1. CuNbO3 in R3c: HSE06 calculated smallest direct band-gap energy Eg,dir 1.75 eV [measured: CuNbO3 (C2/m): smallest direct gap = 2.09 eV (powder, diffuse reflectance)]
2. enargite-type Cu3PSe4: an independent-particle absorption spectrum (r²SCAN+rVV10, shifted to HSE06's gap) electronic contribution to the relative permittivity at the independent-particle level 10.42, Δn(ω→0) in the IPA 0.053, n(0) (IPA) 3.23, polarization-dependent absorption edge shift 0.19 eV, calculated offset of the absorption edge above Eg 0.07 eV
3. K3Nb3O6(BO3)2 in P31m: r2SCAN enthalpy of formation -2.75 eV/atom
4. Sr2GeO4 in Fddd: r2SCAN electron effective mass 0.42 m₀
5. wurtzite MgS: r2SCAN hydrostatic piezoelectric strain constant 1.2 pC/N, lowest principal piezoelectric d coefficient (E ∥ polar axis) -5.6 pC/N, largest shear component of the piezoelectric tensor dij 15.9 pC/N, highest piezoelectric coupling k² for thickness-shear vibration 9.3 %
6. Rb3CuSe2 in R-3c: r²SCAN+rVV10 volume per atom 37.2 Å^3/atom
7. CsHgAs in Cmcm: r²SCAN, of the electrons alone, at long wavelengths refraction index 2.456, Δn 0.782
8. BaSrNH in P2_1/m: r²SCAN+rVV10 volume per atom 21.0 Å^3/atom
9. KGeSiH in P-3m1: r2SCAN calculated band gap Eg 1.88 eV
10. ZnGaSbTe in R3m: HSE06 calculated band gap Eg 1.31 eV
11. CaHI in P4/nmm: derived from a calculation of effective masses (r²SCAN on HSE06+D3's structure, without spin-orbit coupling) mean intralayer effective mass of holes with the r²SCAN functional 1.79 m₀
12. Y2SiO4(CO3) in P-1: r2SCAN theoretical density 4.36 g cm⁻³, energy relative to competing phases -25 meV atom⁻¹, cohesive energy Ec 6.79 eV/atom [measured: density = 4.47 g/cm³ (iimoriite)]
13. Ti2O4·3H2O in C2, start: r²SCAN: G0W0 from r²SCAN smallest direct energy gap from single-shot GW with r²SCAN orbitals and eigenvalues 5.54 eV, difference between the direct and fundamental band gaps (G0W0 from r2SCAN) 0.35 eV
14. Cu2WSe4 in I-42m: derived from a calculation of effective masses (r²SCAN on HSE06+D3's structure, without spin-orbit coupling) mean intralayer effective mass of holes with the r²SCAN functional 0.84 m₀
15. InO(OH) in Pmn2_1: optB86b-vdW theoretical density 6.04 g cm⁻³, energy relative to competing phases -10 meV atom⁻¹ [measured: density = 6.25 g/cm³ (X-ray density)]
16. Ba2HfO4 in I4/mmm: r2SCAN conduction-band density of states effective mass 0.56 m₀, minimum directional electron effective mass 0.49 m₀, maximum directional electron effective mass 0.78 m₀, energy of the next band above the CBM at the same k-point, relative to the CBM 0.26 eV, hole DOS mass 4.96 m₀, lowest hole effective mass in any crystal direction 0.94 m₀
17. Li2CdZnP2 in P-4m2: r2SCAN total magnetic moment per atom 0.00 μ_B/atom
18. NbAs2S2 in R3m: r²SCAN+D3 volume per atom 20.4 Å^3/atom
19. CaMgZn in Pnma: PBEsol enthalpy of formation -0.19 eV/atom
20. Hf3TiSn2B4 in P3m1: phonons alone in r²SCAN, at 300 K electronic mean free path ℓ at T = 300 K calculated with r²SCAN 19.7 nm
21. CsSnBr3 in P4/mbm: r2SCAN theoretical density 4.17 g cm⁻³, energy relative to competing phases -6 meV atom⁻¹, cohesive energy Ec 2.95 eV/atom
22. SrCu2Sb2 in P4/nmm: r²SCAN, from the optical spectrum Drude plasma frequency 4.71 eV
23. Li2CeI2Cl4 in C2/m: r²SCAN+rVV10 total magnetic moment per atom 0.00 μ_B/atom
24. Y3Co3Si7 in Amm2: r2SCAN enthalpy of formation -0.69 eV/atom